DFT results

Task: estimate the PW91 result for TiMoW2Ge8 in Pm (remark: doubtful: it includes the strain energy of another functional's geometry).
Answer: energy of mixing from TiMo3Ge8 and TiW3Ge8 in the Pm structure -1.230 meV/atom

Q: What does GGA-PBEsol give for a neutral N vacancy (site 4 of 4) in In3GaN4 in P3m1 (32-atom cell) (remark: doubtful)?
A: The net spin moment of the cell is 0.211 μB and the largest spin moment on one atom is 0.014 μB.

Q: What does r2SCAN meta-GGA give for the (100) surface of ThOSe in P4/nmm (6.0 Å film)?
A: The ionization potential is 4.92 eV.

Q: What does PW91 give for a (10-10)-oriented hexagonal AgRhO2 surface in P63/mmc (13.2 Å thick film)?
A: The electron affinity is 4.55 eV.

Q: What does GGA-PBEsol give for the (010) surface of W3Ge2Si4 in C2/m (9.2 Å film)?
A: The mean distance to the nearest neighbour is 2.545 Å, the distance between the film's outermost nuclei is 7.429 Å and the shortest distance between two atoms is 2.476 Å.

Q: What does EAM (force field) give for a (11-20)-oriented trigonal CoPtCu surface in P3m1 (6.6 Å thick film)?
A: The surface energy is 2.42 J/m2.

Task: estimate the GGA-PBEsol result for the N_O defect (site 3 of 4) in trigonal Zn4GeSiO8 in P3m1 (on 1 of 16 sublattice sites).
Answer: lattice constant a 5.966 Å, lattice constant c 4.959 Å, mean distance from the doped site to its nearest neighbour 1.723 Å and change in volume per atom -0.230 %

As measured, Nb (Im-3m) has a mean surface energy of 2.21 J/m² (at melting point, in vacuum, zero creep).
Task: estimate the PW91 result for a (311)-oriented cubic niobium metal surface in Im-3m (4.5 Å thick film) (remark: doubtful: it includes the strain energy of another functional's geometry).
Answer: surface energy 2.33 J/m2

Q: What does WC give for the Ga_Si defect (site 1 of 3) in orthorhombic ordered TiGe0.5Si1.5 in C222 (16.7% Ga-doped)?
A: The density of states within about 0.4 eV of the Fermi level is 0.453 states/eV per atom.

Q: What does MACE-MPA-0 (machine-learned potential) give for a (11-20)-oriented rhombohedral InGaAsSb surface in R3m (8.8 Å thick film)?
A: The surface energy is 0.43 J/m2.

When CaO (Fm-3m) is measured, the volume is 13.94 Å³/atom (298 K, diffraction).
Q: What does MACE-MPA-0 (machine-learned potential) give for rocksalt quicklime in Fm-3m?
A: The volume is 14.1 Å³/atom.

Q: What does GGA-PBEsol give for a (0001)-oriented β-silicon nitride surface (5.9 Å thick film)?
A: The ionization potential is 6.10 eV.

Task: estimate the GGA-PBEsol result for orthorhombic Sb3N5 in Cmcm.
Answer: theoretical smallest direct gap 0.385 eV

Q: What does MACE-MPA-0 (machine-learned potential) give for cubic MnFePtGa in F-43m?
A: The lowest optical phonon at the zone centre (negative if imaginary) is 144.2 cm⁻¹.

Q: What does PBE+D3(BJ) give for the Se_Ga^0 defect (site 2 of 3) in trigonal InGa3TeSe3 in P3m1 (+2% biaxial strain in the (0001) plane of the ordered structure, 32-atom supercell)?
A: The mean outward shift of the defect site's first shell of neighbours is 0.188 Å and the largest shift of a host atom is 0.751 Å.

Q: What does r2SCAN meta-GGA give for the B_C defect in tetragonal MoSiC2 in P-4m2 (6.25% B-doped)?
A: The lattice constant a is 3.143 Å, the lattice constant c is 4.796 Å, the mean distance from the doped site to its 4 nearest neighbours is 2.070 Å and the change in volume per atom is 0.804 %.

Task: estimate the GFN1-xTB (tight binding) result for the Ta_Ti defect in trigonal TiPtSe4 in P-3m1 (on 1 of 4 sublattice sites) (remark: doubtful: it relaxed to a cell whose proportions differ from the given one's by over 8%).
Answer: density of states within about 0.4 eV of the Fermi level 0.855 states/eV per atom

Task: estimate the GGA-PBEsol result for a (110)-oriented orthorhombic V3GeN surface in Cmcm (8.6 Å thick film).
Answer: surface energy 2.56 J/m2

Task: estimate the HSE06 hybrid DFT result for a sheet of HfSe2.
Answer: ionization potential 5.95 eV

Task: estimate the PBEsol+U result for the V_Zn^0 defect in tetragonal ordered Mg0.75Zn0.25O in P-42m (32-atom supercell at -1% (001) epitaxial strain).
Answer: net spin moment of the cell 2 μB and largest spin moment on one atom 0.333 μB

Q: What does DFT-LDA give for ZrHfO4 in Pmmn?
A: The formation energy is -3.87 eV/atom.

Q: What does rVV10 give for trigonal Pt4O4Se3S in P3m1?
A: The shear modulus (Hill average) is 43.60 GPa, the Young's modulus (Hill average) is 111.5 GPa, the elastic constant C11 is 218.2 GPa, the elastic constant C12 is 74.14 GPa, the elastic constant C13 is 48.91 GPa and the elastic constant C33 is 80.45 GPa.

Q: What does GGA-PBE give for Fe3Co2Ni in P4/mmm?
A: The lattice constant a is 2.871 Å and the lattice constant c is 8.412 Å.

Q: What does GGA-PBEsol give for Al2B3As3P2 in Cm?
A: The density is 3.882 g/cm³, the mean distance to the nearest neighbour is 2.104 Å, the lattice constant a is 12.00 Å, the lattice constant b is 3.503 Å, the lattice constant c is 8.706 Å and the β of the conventional cell is 119.3 °.